| Compound | Space group | Case | expt. | Functional | Result |
|---|---|---|---|---|---|
| monoclinic nickel(II) iodide (NiI2) | C2/m, monoclinic | -2.4% uniaxial deformation along [100] | unstrained NiI2 (C2/m): ordered moment = 1.6 μB (for Ni, 4.2 K) | PBE | maximum atom-resolved spin moment 1.267 μ_B |
| CdSn3O4 | P4mm | - | - | HSE06@PBE | theoretical E_gap 0.84 eV |